MgCdZn2Te4 in Cm, (010) surface, 4.5 Å film | DFT-PBE | ionisation energy 5.53 eV
ordered MgSbSe2.5S0.5, two-dimensional (2D) nanosheet | DFT-PBE (remark: doubtful) | ionisation energy 5.95 eV
ZrO2 in P42/nmc, (100) surface, 7.2 Å film | HSE06@PBE | ionisation energy 7.04 eV
SnTe2 in Pa-3, (001) surface, 14.9 Å film | DFT (LDA) | ionisation energy 4.48 eV
ordered InTe0.25Se0.25S0.5 in Pm, two-dimensional (2D) nanosheet, thickness of 2 layers | r2SCAN+D3(BJ) (remark: doubtful) | ionisation energy 5.66 eV
sodium orthothiostannate(001) surface in P-42_1c, 10.5 Å thick film | HSE06@PBE | ionisation energy 6.64 eV
scheelite-type NaO4I(001) surface in I4_1/a, 14.7 Å thick film | DFT-PBEsol | ionisation energy 8.21 eV
PbCdSSe(11-20) surface in R3m, 6.3 Å thick film | DFT-HSE06 | ionisation energy 5.80 eV
ordered In0.25Ga0.25Al0.5P(11-20) surface in P3m1, 9.8 Å thick film | DFT-PBEsol | ionisation energy 5.50 eV
KAgSb2S4 in C2, (100) surface, 6.8 Å film | r2SCANh | ionisation energy 5.30 eV
GeSi2(001) surface in C2/m, 10.1 Å slab, dangling bonds saturated with H | optB86b-vdW | ionisation energy 5.04 eV
beta-gallium monosulfide in P6_3/mmc, two-dimensional (2D) nanosheet, 1L nanosheet | DFT (LDA) | ionisation energy 6.31 eV [measured: GaS (P63/mmc): ionisation energy 6.5 eV (ultraviolet photoemission in ultrahigh vacuum)]
ordered Mg0.25Zn0.75O(11-20) surface in P3m1, 4.9 Å thick film | HSE06@PBE | ionisation energy 7.31 eV
c-elemental silicon(111) surface, 12.6 Å slab, dangling bonds saturated with H | DFT-r2SCAN | ionisation energy 4.93 eV
zinc-blende indium monoantimonide(110) surface in F-43m, 11.7 Å thick film | DFT-r2SCAN | ionisation energy 4.75 eV [measured: ionisation energy 4.77 eV (single crystal, (110) face, 300 K, p-type, 5e14 cm-3, photoelectric emission)]
NaInS2(11-20) surface in R-3m, 3.8 Å thick film | DFT-PBE | ionisation energy 5.92 eV
MnSb2F12 in P-1, two-dimensional (2D) nanosheet, thickness of 2 layers | r2SCAN+rVV10 | ionisation energy 8.39 eV
CaF2 in Pmc21, (010) surface, 8.3 Å film | DFT-r2SCAN | ionisation energy 8.32 eV [measured: CaF2 (Fm-3m): ionisation energy 11.96 eV (printed as work function, counted from valence band top)]
1T-PtSe2 in P-3m1, sheet, 1 layer | optB88-vdW | ionisation energy 5.82 eV
MgS2(11-20) surface in R-3m, 9.8 Å thick film | DFT-PBEsol | ionisation energy 4.98 eV
In2AlN3 in Cmc21, (100) surface, 10.3 Å film | DFT (LDA) | ionisation energy 5.38 eV
ordered InP0.5Sb0.5(11-20) surface in P3m1, 6.6 Å thick film | RPBE | ionisation energy 4.79 eV
LuTlPI in R3m, two-dimensional (2D) nanosheet, 1L nanosheet | rev-vdW-DF2 (remark: doubtful) | ionisation energy 5.51 eV
diamond-cubic germanium(001) surface, 5.8 Å slab, dangling bonds saturated with H | DFT-PBE | ionisation energy 5.13 eV